Computed values

1. Sr5Se4Te [Immm], +3.6% uniaxial strain along [001], other dimensions held: optB88-vdW calculated band gap 2.25 eV
2. RbHS [Cmcm], at 3 GPa, starting from the Ama2 structure: HSE06+BSE real part of the complex refractive index at 589 nm with excitonic effects 1.997
3. MgBeGe2P4 [I-4], (001) biaxial strain, ε = -3.6%: HSE06 hybrid DFT calculated band gap 1.68 eV
4. Ga2Al2As3Bi [Cmm2]: PET-OMAD-S (machine-learned potential) K0 56 GPa
5. TiPt [Cmcm]: OFR2 calculated band gap 0.00 eV
6. Y2Sc6N [Fm-3m]: r2SCAN meta-GGA density of states N(E) averaged over approximately EF ± 0.2 eV 1.746 states/eV per atom
7. Ca2Pd3In [R-3m]: DFT (PBEsol) (remark: without LO-TO splitting) highest optical phonon frequency at Γ 246 cm^-1
8. Au5In [C2/m]: PET-OMat-S (machine-learned potential) cell volume per atom 18.6 Å3/atom
9. Pb2SrHf2O7 [I4/mmm]: HISS+SOC calculated minimum direct band gap 3.684 eV
10. ZrSSe [P63mc]: r²SCAN+D3(BJ) formation enthalpy -1.72 eV/atom
11. Au3Ag3Sn2 [P-6m2]: DFT (PBEsol) cell volume per atom 18.4 Å3/atom
12. WSCl4 [P-1], at a pressure of 1.5 GPa: HSE06+D3(BJ) lowest zone-center optical phonon frequency (negative if imaginary) 55.58 cm^-1
13. CsLiZrF6 [P312]: DFT (PBEsol) cell volume per atom 18.5 Å3/atom
14. Zr2Nb2CO3 [Cmmm]: MACE-MPA-0 (machine-learned potential) (remark: doubtful: it relaxed to a cell whose proportions differ from the given one's by over 8%) formation enthalpy -1.79 eV/atom
15. Ca3AlN3 [P4/mmm], +1% uniaxial strain along [001]: DFT (PBEsol) (remark: without LO-TO splitting) highest optical phonon frequency at Γ 944 cm^-1
16. Cs2PdTe2 [Immm]: r2SCAN meta-GGA direction-averaged hole mass mh (harmonic mean) 0.812 m₀
17. wolframite-type ScNbO4 [P2/c]: r2SCAN meta-GGA calculated band gap 3.98 eV [measured: band gap 4.8 eV (monoclinic wolframite-type, powder, UV-vis diffuse reflectance)]
18. Ta2V4C3N3 [P3m1], lattice parameters set to Ta2Nb4C3N3 values: r²SCAN+SOC density of states N(E) averaged over approximately EF ± 0.4 eV 0.594 states/eV per atom
19. GaSbO4 [F-43m]: DFT (PBEsol) (remark: doubtful: two programs disagree under PBEsol) cell volume per atom 25.0 Å3/atom
20. Ca8AgAu3 [P422]: AM05 cell volume per atom 29.0 Å3/atom
21. GaAlBP3 [Imm2], lattice parameters set to GaAlBAs3 values: PBEsol+D3(BJ)-ATM calculated band gap 0.88 eV
22. HfZr2N4 [Cm]: RPA@r²SCAN formation enthalpy -1.66 eV/atom
23. ordered Sr0.5Ca0.5Br [R-3m], +3% [1-100] uniaxial strain: PET-OMat-S (machine-learned potential) (remark: without LO-TO splitting) highest optical phonon frequency at Γ 148 cm^-1
24. 1T-Sc2CCl2 [P-3m1]: HISS calculated band gap 2.01 eV
25. HfZrPtS6 [P3m1], +2.25% biaxial strain in the (0001) plane: PET-OMAD-S+D3(BJ) (machine-learned potential) (remark: without LO-TO splitting) highest optical phonon frequency at Γ 342 cm^-1
26. Cs2AuAs [Cmcm], (001) biaxial strain, ε = +0.75%: PET-MAD-S 1.6 (machine-learned potential) strain-induced change in total energy 0.429 meV/atom, direction-averaged in-plane stress σip (positive for tension) 0.242 GPa
27. In2Ga2AsSbP2 [Pm], at a pressure of 2 GPa: HSE06 hybrid DFT calculated minimum direct band gap 0.776 eV
28. Ti3NbCo4Ni2Al2 [Cm]: DFT (PBEsol) K0 185 GPa
29. InGa3P3Sb [R3m], -0.5% biaxial strain in the (0001) plane: r2SCAN meta-GGA lowest zone-center optical phonon frequency (negative if imaginary) 45.55 cm^-1
30. CsKSb2SSe3 [P1], (001) biaxial strain, ε = -0.75%: DFT (PBEsol) lowest zone-center optical phonon frequency (negative if imaginary) 23.85 cm^-1, average electronic part of the relative permittivity 5.939, directionally averaged long-wavelength refractive index 2.437
31. CaRhGe3 [I4mm]: DFT (PBEsol) C33 149.3 GPa, C44 30.50 GPa, orientationally averaged unscreened plasma frequency 4.319 eV, Drude ħω_p (ab-plane component) 4.035 eV, bare c-axis plasma frequency ωp,c 4.838 eV, ⟨ρλ⟩ (orientational average) 17.50 10⁻¹⁶ Ω m²
32. BeCdSe2 [Pmc21]: PET-OMAD-S (machine-learned potential) Hill-averaged shear modulus GH 26.75 GPa, Young's modulus (Voigt–Reuss–Hill average) 70.00 GPa, VRH Poisson's ratio 0.308, speed of sound (longitudinal, polycrystalline) 4.270 km s⁻¹, speed of sound (shear waves, polycrystal) 2.247 km s⁻¹, elastic Debye temperature θD 267.4 K